Compound, Space group, Case, Functional, Remark, Result, measured
alpha-Ta₂C, "P3̄m1, #164", -3.6% equibiaxial strain in (0001), RPBE, -, atomic volume 13.4 Å³ per atom, "unstrained Ta2C (P-3m1): volume 13.77 Å³/atom (293 K, diffraction)"
wurtzite GaN, -, -1.5% equibiaxial strain in (0001), PBEsol, -, modulus of rigidity (Hill average) 107.7 GPa; modulus of elasticity (Hill average) 275.7 GPa; second-order elastic constant C11 369.9 GPa; second-order elastic constant C12 152.6 GPa; second-order elastic constant C13 104.5 GPa, "unstrained GaN (P63mc): shear modulus 118 GPa, Young's modulus 295 GPa (nanoindentation), C11 390 GPa (298 K), C13 106 GPa (single crystal, 300 K); unstrained GaN (wurtzite, P63mc): C12 145 GPa"
MoSiAs, "P4/nmm, #129", -, PET-OMAD-S (machine-learned potential), -, atomic volume 15.1 Å³ per atom, -
B3 ZnO, -, -, PET-OMAD-S (machine-learned potential), -, modulus of rigidity (Hill average) 38.53 GPa; modulus of elasticity (Hill average) 106.1 GPa; energy relative to the rock-salt phase -105.7 meV/atom; Poisson's ratio (Voigt–Reuss–Hill average) 0.376; polycrystalline P-wave velocity 5.824 km s⁻¹; transverse elastic wave velocity in the polycrystal 2.593 km s⁻¹, "ZnO (P63mc): shear modulus 45.6 GPa (polycrystal, 298 K, density 5700 kg/m3, read from graph), Poisson's ratio 0.345 (isotropic average of measured elastic constants), longitudinal speed of sound 6350 m/s, or 6.35 km/s; ZnO (wurtzite, P63mc): Young's modulus 124 GPa; ZnO (zincite, P63mc): transverse speed of sound 2.803 km/s (polycrystal, 298 K, 99% dense, ultrasonic interferometry)"
CaF2-type CoSi₂, -, -, PET-OMat-S (machine-learned potential), -, atomic volume 12.8 Å³ per atom, volume 12.87 Å³/atom (diffraction)
Pd₂YSi₂, "I4/mmm, #139", -, LDA, -, atomic volume 16.3 Å³ per atom, -
Zn₅Ca, "P6/mmm, #191", -, PBE, -, atomic volume 16.8 Å³ per atom, -
antifluorite Li2S, Fm-3m, "+2.4% biaxial strain in the (111) plane, other dimensions held", SevenNet-0 (machine-learned potential), -, "strain energy 4.453 meV/atom; average in-plane normal stress (+ tensile, − compressive) 1.823 GPa", -
Au₃Cu, "Pm3̄m, #221", keeping the LiAu₃ lattice, PET-OMAD-S (machine-learned potential), -, polycrystalline P-wave velocity 3.345 km s⁻¹; transverse elastic wave velocity in the polycrystal 1.377 km s⁻¹; θ_D from the mean sound velocity 184.9 K, -
AlCu, Pmma, -, PBEsol, -, total EPC strength λ 0.183; electron mean free path at 300 K 25.91 nm, -
Al₂Ta₃HfC₂, "P3m1, #156", -, PBEsol, without LO-TO splitting, top zone-centre optical mode 671 cm^-1, -
MoVTa₂C₂, "P3m1, #156", -, PBEsol, -, atomic volume 12.5 Å³ per atom, -
ferroelectric LiNbO3, R3c, at 4 GPa, AM05, doubtful, m_e* 1.03 m0, -
ZnTe, F-43m, +1% uniaxial strain along [111], PBE, -, m_e* 0.09 m0, unstrained ZnTe (F-43m): electron mass 0.13 m_e
zinc-blende GaSb, F-43m, +3% uniaxial strain along [001], r2SCAN+rVV10, -, atomic volume 28.8 Å³ per atom, -
SrZn5, P6/mmm, -, optB88-vdW, -, ΔE_f -0.27 eV per atom, -
zinc-blende AlSb, -, +3% equibiaxial strain in (110), PBE, -, calculated band-gap energy 0.68 eV, unstrained AlSb (F-43m): band gap 1.62 eV (300 K)
wurtzite MgSe, P63mc, at 1.5 GPa, PBEsol, -, atomic volume 25.4 Å³ per atom, -
TaHfC₂, "P4/nmm, #129", -, PBEsol, -, bulk resistivity at room temperature 23.7 micro-ohm cm, -
B2 AlRh, "Pm3̄m, #221", -, PBE, -, density of electronic states g(E) within roughly 0.2 eV on either side of the Fermi level 0.277 states/eV per atom; mean Fermi speed 5.048 10⁵ m/s, -
Al₂CaSi₂, "P3̄m1, #164", -, PBEsol, -, atomic volume 20.6 Å³ per atom, volume 21.11 Å³/atom (diffraction)
AlSc₂N₃, "P3m1, #156", -, rSCAN, doubtful, m_h* (harmonic average over directions) 2.708 m0, -
YInScN₃, "P3m1, #156", -, PET-OMAD-S (machine-learned potential), -, atomic volume 12.6 Å³ per atom, -
W₂Mo, "I4/mmm, #139", keeping the NbW₂ lattice, LDA, -, K_0 272 GPa, -
ZnHg₂S₃, "P3m1, #156", -, PBEsol, -, modulus of rigidity (Hill average) 19.09 GPa; modulus of elasticity (Hill average) 52.07 GPa; second-order elastic constant C11 89.42 GPa; second-order elastic constant C12 47.28 GPa; second-order elastic constant C13 48.01 GPa; second-order elastic constant C33 112.7 GPa, -
α-Ta, -, pressurized to 4 GPa, PET-OMAD-S (machine-learned potential), -, atomic volume 17.3 Å³ per atom, Ta (Im-3m) at ambient pressure: volume 18.06 Å³/atom (diffraction)
hexagonal Li₃P, -, +1% equibiaxial strain in (112̄0), PBE+D3, -, m_e* 0.30 m0, -
LiRbSe, "P4/nmm, #129", -, PET-OMAD-S (machine-learned potential), -, modulus of rigidity (Hill average) 14.48 GPa; modulus of elasticity (Hill average) 35.88 GPa; second-order elastic constant C11 46.50 GPa; second-order elastic constant C12 10.85 GPa; second-order elastic constant C13 14.60 GPa; second-order elastic constant C33 33.88 GPa, -
Ga₂Au, "Fm3̄m, #225", -, PBEsol, -, density of electronic states g(E) within roughly 0.2 eV on either side of the Fermi level 0.301 states/eV per atom; mean Fermi speed 11.38 10⁵ m/s; modulus of rigidity (Hill average) 17.85 GPa; modulus of elasticity (Hill average) 50.14 GPa; second-order elastic constant C11 101.9 GPa; second-order elastic constant C12 79.77 GPa, -
rhombohedral Sb, -, -2% equibiaxial strain in (0001), vdW-DF-cx, -, atomic volume 30.6 Å³ per atom, "unstrained Sb (R-3m): volume 29.99 Å³/atom (78 K, diffraction)"
MgCdSSe, "R3m, #160", -, PET-OMAD-S (machine-learned potential), -, atomic volume 25.3 Å³ per atom, -
ScY2AlN4, Cmmm, -, LDA, doubtful: the gap is so narrow that the bands may be inverted, m_e* 0.16 m0, -